When a BiZr4Te3(11-22) slab [#187] is calculated with r²SCAN+D4, the electron work function is 3.67 eV. We ran r2SCAN on a CeNi2As2(100) slab [#129] and found that its electron work function is 3.99 eV. We ran r²SCAN+rVV10 on the (01-18) surface of BiInO2 [R-3m] and found that its electron work function is 3.88 eV. We ran r2SCAN on a CsCu4S3(102) slab [#123] and found that its electron work function is 4.21 eV. When a Zr6Co2N(101) slab [#12] is calculated with r2SCAN, the electron work function is 3.69 eV. When a Co2InSn(221) slab [#225] is calculated with r2SCAN, the electron work function is 4.38 eV. When a ZrAl3-type MgPd3(114) slab is calculated with r2SCAN, the electron work function is 4.59 eV. We ran r2SCAN on the (110) surface of Rh3SnB [Pm-3m] and found that its electron work function is 4.06 eV. We ran r2SCAN on the (101) surface of HfZr5N5 [C2/m] and found that its electron work function is 2.53 eV. We ran r2SCAN on a Ta6W3Mo(113) slab [#11] and found that its electron work function is 4.81 eV. When a diyttrium carbide electride(0001) slab is calculated with r²SCAN+D4, the electron work function is 3.55 eV. Measurements on Y2C (R-3m) find a work function of 2.9 eV (polycrystal, photoelectron spectroscopy). When a ScTiN2(001) slab [#141] is calculated with r2SCAN, the electron work function is 2.47 eV. We ran r2SCAN on a Sc6GeS5(131) slab [#12] and found that its electron work function is 2.98 eV. When a NbNiP(101) slab [#62] (spin-unpolarized) is calculated with r2SCAN, the electron work function is 4.83 eV. When a ScNiP(100) slab [#62] (spin-unpolarized) is calculated with PBEsol, the electron work function is 2.56 eV. We ran r2SCAN on a Sr3Cu4Ge4(114) slab [#71] and found that its electron work function is 3.53 eV. When a Ti6CN(2-1-12) slab [#163] is calculated with r2SCAN, the electron work function is 3.91 eV. We ran r2SCAN on a TiGaSi(131) slab [#63] and found that its electron work function is 4.19 eV. When a Pd9ZnSb2(111) slab [#123] is calculated with r2SCAN, the electron work function is 4.52 eV. We ran r2SCAN on a zirconium dialuminide(110) slab [#227] and found that its electron work function is 4.19 eV. We ran RPBE on an In2AsTe3(010) slab [#71] and found that its electron work function is 4.13 eV. We ran r2SCAN on the (01-15) surface of RhPt [R-3m] and found that its electron work function is 5.03 eV. We ran r2SCAN on an YPd2Ge(101) slab [#62] and found that its electron work function is 3.18 eV. When a hcp hafnium(10-10) slab [#194] is calculated with r²SCAN+rVV10, the electron work function is 3.97 eV. Experiment gives Hf (P63/mmc) a work function of 3.9 eV (commercially pure, 0.2-3% Zr). We ran r2SCAN on a Ni4Si5(10-10) slab [#194] (spin-unpolarized) and found that its electron work function is 4.86 eV. When a Co2TiSn(210) slab [#123] is calculated with r2SCAN, the electron work function is 4.06 eV. When a CaPd4Sn2(211) slab [#136] is calculated with r2SCAN, the electron work function is 4.15 eV. We ran r²SCAN+rVV10 on a LiMgPtSb(100) slab [#216] and found that its electron work function is 3.93 eV. When the (100) surface of Cu2GeSe2S [Imm2] is calculated with r2SCAN, the electron work function is 5.34 eV. When a VAl(111) slab [#65] is calculated with r2SCAN, the electron work function is 4.56 eV. We ran r2SCAN on a Zr9O2N4(11-26) slab [#165] and found that its electron work function is 2.91 eV. We ran r2SCAN on the (10-12) surface of CaZn2 [P63/mmc] and found that its electron work function is 2.79 eV.